Simulation summary

Crystal, Space group, Case, Method, Mean atomic volume [Å³/atom], observed
TlSbF6, R-3, -, r²SCAN+rVV10, 15.3, -
CaTiBr6, R3, -, rev-vdW-DF2, 30.6, -
Sr2RhSbO6, P2_1/c, -, r²SCAN+rVV10, 12.5, -
SrPrAl4, F-43m, -, r2SCAN, 22.4, -
zinc pyrophosphate, P2_1/c, -, r2SCAN, 10.9, "Zn2P2O7 (C2/c): volume 11.02 Å³/atom (350 K, diffraction)"
SrTbAl4, Imm2, -, r2SCAN, 23.0, -
rhombohedral cadmium metastannate, -, -, r²SCAN+rVV10, 12.9, -
zinc aluminum telluride, I-42m, -, HSE06+D3, 28.9, -
zinc hexafluorozirconate, R-3, -, BEEF-vdW, 15.8, -
CaYPb, I4/mmm, -, PBE, 32.4, -
BaAg4S3, R-3c, -, r²SCAN+rVV10, 24.3, -
NaYPo2, I41/amd, -, r²SCAN+rVV10, 32.9, -
Pb(AsF6)F3, P-1, -, optB86b-vdW, 13.8, -
TlBiO2, P2_1/m, -, r²SCAN+rVV10, 21.1, -
KYSiSe4, P2_1, -, r²SCAN+rVV10, 27.4, -
ScNiGa2, Cmcm, -, r2SCAN, 15.3, volume 15.59 Å³/atom (diffraction)
CsPtSb, P63/mmc, -, PBE, 35.8, -
YPt3, P6_3/mmc, non-spin-polarized, r2SCAN, 17.4, YPt3 (Pm-3m): volume 16.84 Å³/atom (diffraction)
ZrNi2P2, P-3m1, -, r2SCAN, 14.3, -
Y2Re2Al, Cmce, -, r2SCAN, 21.4, -
lithium orthothiostannate, I222, -, r²SCAN+rVV10, 20.1, -
ThTeF2, R3m, -, r²SCAN+D4, 20.6, -
CsAu3, P-62m, -, PBE, 33.0, -
chalcopyrite copper aluminum ditelluride, -, -, r2SCAN, 27.4, -